DFT results

Ti3PtSi4 (space group Pm), -0.75% uniaxial strain along [001] | r2SCAN | unit-cell parameter a: 4.932 Å | b: 3.722 Å | c lattice constant: 6.411 Å | mass per unit volume: 6.365 g/cm3 | mean nearest-neighbour distance: 2.468 Å | shortest bond length from Si to its first coordination sphere: 2.422 Å
GaY<sub>3</sub>O<sub>6</sub> (space group #36), (001)-plane biaxial strain: +1% | HSE06 | calculated band gap: 5.35 eV [expt.: unstrained GaY3O6 (Cmc21): band gap 5.49 eV (powder, UV-visible absorption)]
Heusler Au<sub>2</sub>MnIn | TM | net magnetic moment μ: 1.01 Bohr magnetons per atom
LuScCu2O2Se2 (space group P4mm), at 10 GPa | PBEsol | volume per atom: 13.7 A^3/atom
Ba<sub>6</sub>K<sub>3</sub>SbAs<sub>2</sub>O<sub>3</sub> (space group #12) | r2SCAN | directional harmonic mean hole mass ⟨1/m<sub>h</sub>*⟩⁻¹: 0.211 mₑ
ZrTi2GeO8 (space group Cm), at 5 GPa | r2SCAN | unit-cell parameter a: 10.51 Å | b: 3.784 Å | c lattice constant: 7.533 Å | mass per unit volume: 4.601 g/cm3 | mean nearest-neighbour distance: 1.902 Å | shortest bond length from O to its first coordination sphere: 1.856 Å
SnTiBa<sub>2</sub>O<sub>6</sub> (space group #225), (001)-plane biaxial strain: -2.25% | B3LYP | calculated band gap: 5.10 eV
Cu<sub>4</sub>TaMg (space group #216) | MS0 | ΔE<sub>f</sub>: 0.06 eV atom⁻¹